{"compound": "Se", "space_group": "No. 12", "method": "PBE+D3(BJ)", "cell volume per atom [Å³/atom]": 22, "experiment": "Se (P21/c): volume 30.13 Å³/atom (diffraction)"}
{"compound": "ZrTiO4", "space_group": "No. 119", "system": "+1% [110] uniaxial strain", "method": "PBE0", "calculated minimum direct band gap [eV]": 4.686, "experiment": "unstrained ZrTiO4 (alloy, Pbcn): band gap 3.65 eV (diffuse reflectance at room temperature)"}
{"compound": "Bi2FeAlO6", "space_group": "No. 12", "method": "TPSS", "remark": "doubtful", "net magnetization [μ_B/atom]": 0.2}
{"compound": "CrGa4", "space_group": "Immm", "method": "WC", "remark": "not the ground state", "calculated band gap [eV]": 0.0}